Simulation summary

Calculations on GaInBN3 [P3m1] with PBE yield a density of 5.885 g/cm³, a mean distance to the nearest neighbour of 1.796 Å, a lattice constant a of 3.141 Å, a lattice constant c of 15.68 Å and a mean distance from the In site to its 4 nearest neighbours of 2.099 Å.
Calculations on Cu3Au-type MnPt3 with optB88-vdW yield a density of states within about 0.2 eV of the Fermi level of 0.822 states/eV per atom, a mean Fermi velocity of 4.056 10⁵ m/s, a spin polarisation near the Fermi level of 19.24 % and a largest spin moment on one atom of 3.900 μB. In the lab, it shows an ordered moment of 3.64 μB (Cu3Au type, for Mn, ordered state).
Calculations on Mn2SeTe [P-6m2] (-1% biaxial strain in the (11-20) plane) with LDA yield a mean Fermi velocity of 3.269 10⁵ m/s, a largest spin moment on one atom of 4.113 μB, an energy relative to the unstrained cell of 1.561 meV/atom and a mean in-plane stress, positive in tension of -1.194 GPa.
Calculations on PbSiP2 [R3m, rhombohedral] (at 1 gigapascals) with PET-OMAD-S+D3(BJ) (machine-learned potential) yield a volume of 23.5 Å³ per atom.
With PBE, we obtain for rhombohedral perovskite LaAlO3 a mean electronic relative permittivity of 4.699, a long-wavelength refractive index (mean over directions) of 2.168 and a birefringence (extraordinary less ordinary index) of -0.018. Experiment gives it an electronic permittivity of 4.51 (perovskite, single crystal, FTIR reflectivity with factorized TO-LO fit) and a refractive index of 2 (at 1240 nm, spectroscopic ellipsometry).
Calculations on ZrTi3Mo4Si8 [C2] (-0.75% uniaxial strain along [100]) with MACE-MPA-0 (machine-learned potential) (remark: doubtful: it relaxed to a cell whose proportions differ from the given one's by over 8%) yield a volume of 15.7 Å³ per atom.
With PBEsol, we obtain for NbReS2Se2 [P-6m2, hexagonal] (remark: doubtful: it includes the strain energy of another functional's geometry) an energy of formation of -0.60 eV per atom.
With WC, we obtain for BiRuFe2O6 [R3] a density of states within about 0.2 eV of the Fermi level of 0.508 states/eV per atom, a spin polarisation near the Fermi level of -87.45 % and a largest spin moment on one atom of 3.379 μB.
With PBE, we obtain for Hf5Al2C3 [R-3m, rhombohedral] (-3.6% axial strain along [11-20] at fixed cross-section) (remark: doubtful) a density of states within about 0.2 eV of the Fermi level of 0.256 states/eV per atom.
With rSCAN, we obtain for Au2In3Sn [R3m, rhombohedral] (remark: doubtful: it includes the strain energy of another functional's geometry) an energy of formation of -0.23 eV per atom.
Calculations on W2Mo2S7Se [Pm, monoclinic] with GFN1-xTB (tight binding) (remark: without LO-TO splitting) yield a top optical phonon of 428 cm⁻¹.
With PBE, we obtain for ZnGeO3 [Ibam, orthorhombic] a volume of 14.4 Å³ per atom.
Calculations on B1 PbS with PBEsol yield a calculated smallest direct gap of 0.194 eV. As measured, PbS (Fm-3m) has a smallest direct gap of 0.41 eV (rocksalt, 300 K, direct).
With PBEsol, we obtain for TiVCN [P4/mmm, tetragonal] (ε_[001] = +1%, uniaxial) a mean transverse strain of -0.151 %.
Calculations on CoFe [R-3m, rhombohedral] with LDA (remark: doubtful) yield a volume of 9.6 Å³ per atom. When CoFe (Pm-3m) is measured, the volume is 11.66 Å³/atom (diffraction).
With PBEsol, we obtain for hexagonal Na3Sb a volume of 29.0 Å³ per atom. Measurements on Na3Sb (P63/mmc) find a volume of 29.48 Å³/atom (diffraction).
Calculations on Fe5Co4Pt2Ni3 [P4mm, tetragonal] (ε_[001] = -3%, uniaxial) with PBE yield a volume of 12.0 Å³ per atom.
With r²SCAN, we obtain for PtP2 [C2/c] (remark: doubtful: the gap is so narrow that the bands may be inverted) a hole mass (harmonic mean over directions) of 0.571 m_e.
Calculations on Suzuki phase Li6MgF8 ((110) plane strained biaxially by -1%) with PBEsol (remark: doubtful) yield a hole mass (harmonic mean over directions) of 2.696 m_e.
Calculations on WSbF [P-6m2, hexagonal] (at 1 gigapascals) with rev-vdW-DF2 yield a density of states within about 0.2 eV of the Fermi level of 1.033 states/eV per atom.
With PBE+D3(BJ), we obtain for W4SeS7 [Cm, monoclinic] ((100) plane strained biaxially by -3.6%) a volume of 16.7 Å³ per atom.
Calculations on RuCoNi [Cm, monoclinic] ((100) plane strained biaxially by -1.2%) with PBEsol yield a density of states within about 0.2 eV of the Fermi level of 1.275 states/eV per atom, a spin polarisation near the Fermi level of -13.46 %, a largest spin moment on one atom of 1.366 μB, an energy relative to the unstrained cell of 4.040 meV/atom and a mean in-plane stress, positive in tension of -4.699 GPa.
Calculations on PbCdTe2 [Fd-3m] with PBEsol yield a volume of 30.1 Å³ per atom.
Calculations on Ca2ZrTiO6 [Pmm2, orthorhombic] with PBEsol yield a volume of 13.0 Å³ per atom.